When LiV2F6 in P321 is calculated with HSE, the Heyd–Scuseria–Ernzerhof (HSE06) energy gap Eg is 1.23 eV.

We ran HSE on double perovskite Sr2FeIrO6 in C2/m and found that its Heyd–Scuseria–Ernzerhof (HSE06) energy gap Eg is 0.00 eV.

When Ba2Sr2Cu2Fe2O9 in P4/mmm is calculated with HSE, the Heyd–Scuseria–Ernzerhof (HSE06) energy gap Eg is 1.94 eV.

When Na3MgMnO5 in Cm is calculated with HSE, the Heyd–Scuseria–Ernzerhof (HSE06) energy gap Eg is 0.93 eV.

We ran HSE on KV2F6 in P4/mmm and found that its Heyd–Scuseria–Ernzerhof (HSE06) energy gap Eg is 0.47 eV.

When Fe2O3 (hematite, R-3c) is measured, the band gap is 2.1 eV (n-type). When ferric oxide in C2/m is calculated with HSE, the Heyd–Scuseria–Ernzerhof (HSE06) energy gap Eg is 3.15 eV.

We ran HSE on copper chromite in I41/amd and found that its Heyd–Scuseria–Ernzerhof (HSE06) energy gap Eg is 2.12 eV.

We ran HSE on Na5Co7F24 in P-1 and found that its Heyd–Scuseria–Ernzerhof (HSE06) energy gap Eg is 1.52 eV.

When V2F5 in C2 is calculated with HSE, the Heyd–Scuseria–Ernzerhof (HSE06) energy gap Eg is 0.21 eV.

We ran HSE on CsNaMn2As2 in P4/nmm and found that its Heyd–Scuseria–Ernzerhof (HSE06) energy gap Eg is 1.51 eV.

When CaFe(CO3)2 in R-3 is calculated with HSE, the Heyd–Scuseria–Ernzerhof (HSE06) energy gap Eg is 3.94 eV.

We ran HSE on BaMnO2 in C2/c and found that its Heyd–Scuseria–Ernzerhof (HSE06) energy gap Eg is 2.17 eV.

We ran HSE on magnesium ferrite in R3m and found that its Heyd–Scuseria–Ernzerhof (HSE06) energy gap Eg is 2.55 eV.

Measurements on LiNiO2 (R-3m) find a band gap of 0.4 eV (powder). When lithium nickel oxide in C2/m is calculated with HSE, the Heyd–Scuseria–Ernzerhof (HSE06) energy gap Eg is 2.16 eV.

In the lab, Lu2NiMnO6 (P21/c) shows a band gap of 1.56 eV (UV-visible absorption). We ran HSE on Lu2NiMnO6 in P21/c and found that its Heyd–Scuseria–Ernzerhof (HSE06) energy gap Eg is 3.15 eV.

We ran HSE on Rb3As2Cl9 in P-3m1 and found that its Heyd–Scuseria–Ernzerhof (HSE06) energy gap Eg is 3.06 eV.

When BaAg3(PO4)2 in C2/m is calculated with HSE, the Heyd–Scuseria–Ernzerhof (HSE06) energy gap Eg is 1.79 eV.

When RbAgCoF6 in P4/nmm is calculated with HSE, the Heyd–Scuseria–Ernzerhof (HSE06) energy gap Eg is 2.37 eV.

We ran HSE on NiMn6Cl14 in P-3 and found that its Heyd–Scuseria–Ernzerhof (HSE06) energy gap Eg is 3.41 eV.

We ran HSE on CaEu3Se4 in Cmmm and found that its Heyd–Scuseria–Ernzerhof (HSE06) energy gap Eg is 0.79 eV.

We ran HSE on cobalt ferrite in Imma and found that its Heyd–Scuseria–Ernzerhof (HSE06) energy gap Eg is 2.04 eV.

We ran HSE on Ca2CrNbO6 in P21/c and found that its Heyd–Scuseria–Ernzerhof (HSE06) energy gap Eg is 3.68 eV.

We ran HSE on CoSeO3·H2O in P-1 and found that its Heyd–Scuseria–Ernzerhof (HSE06) energy gap Eg is 4.91 eV.

When Li3OsO4 in P2/c is calculated with HSE, the Heyd–Scuseria–Ernzerhof (HSE06) energy gap Eg is 2.72 eV.

Measurements on Mn2O3 (ζ, perovskite, P-1) find a band gap of 0.45 eV (direct). When manganese(III) oxide in C2/c is calculated with HSE, the Heyd–Scuseria–Ernzerhof (HSE06) energy gap Eg is 2.34 eV.

When RbCuFeF7 in Amm2 is calculated with HSE, the Heyd–Scuseria–Ernzerhof (HSE06) energy gap Eg is 3.10 eV.

We ran HSE on SrMnP2 in Amm2 and found that its Heyd–Scuseria–Ernzerhof (HSE06) energy gap Eg is 0.58 eV.

In experiments on MnO2 (pyrolusite, P42/mnm), the band gap is 0.25 eV. When MnO2 in Pa-3 is calculated with HSE, the Heyd–Scuseria–Ernzerhof (HSE06) energy gap Eg is 3.47 eV.

We ran HSE on ScTiAsSe2 in R3m and found that its Heyd–Scuseria–Ernzerhof (HSE06) energy gap Eg is 0.00 eV.

When inverse spinel nickel manganite in Imma is calculated with HSE, the Heyd–Scuseria–Ernzerhof (HSE06) energy gap Eg is 1.35 eV.

We ran HSE on KMn2Cd2As3 in R3m and found that its Heyd–Scuseria–Ernzerhof (HSE06) energy gap Eg is 0.22 eV.

When AgMn2Se3 in Cc is calculated with HSE, the Heyd–Scuseria–Ernzerhof (HSE06) energy gap Eg is 0.00 eV.